r²SCAN+U gives manganese monoxide (space group P-6m2) a density of 5.35 g/cm³ and an energy above competing phases of 56 meV/atom. In the lab, MnO (Fm-3m) shows a density of 5.4 g/cm³ (given as specific gravity).

optB86b-vdW gives LuCl2F (space group Immm) a magnetic moment of 0.0 μB/atom.

DFT-HSE06 gives InCs2BSe5 (space group Cc) a calculated least direct gap of 3.10 eV.

DFT-r2SCAN gives Li2PdGe (space group F-43m) a density of 5.86 g/cm³, an energy above competing phases of -23 meV/atom, a cohesive energy of 3.33 eV/atom and a states at Fermi level of 0.33 per eV per atom.

DFT-PBE gives TaPtZn (space group P63/mmc) a calculated band gap of 0.0 eV.

DFT-PBE gives Zn3UP3 (space group P6_3/mmc) a largest atomic moment of 2.28 μB, a magnetisation of 0.25 T, a size of the spin polarisation at Fermi level of 76 % and a lead of parallel spins over the best other order of 0.0 meV per magnetic atom.

r²SCAN+rVV10 gives P2O2Cl2F2 (space group P2_1/m) a magnetic moment of 0.0 μB/atom.

r²SCAN+rVV10 gives HgCuPS4 (space group Pna2_1) a density of 4.82 g/cm³, an energy above competing phases of 35 meV/atom and a cohesive energy of 3.24 eV/atom.

vdW-DF-cx predicts that tetragonal BiOBr (space group P4/nmm) has a formation energy of -1.2 eV/atom. Experiment gives it a formation enthalpy of -297 kJ/mol.

DFT-PBE gives CaBeAsH (space group P3m1) a magnetic moment of 0.0 μB/atom.

DFT-PBE gives NbBO4 (space group I4_1/a) a calculated least direct gap of 2.64 eV.

r²SCAN+rVV10 predicts that lead(II) sulfide (space group Pnma) has a volume of 26 Å³/atom. In the lab, PbS (Fm-3m) shows a volume of 25.91 Å³/atom (150 K, diffraction).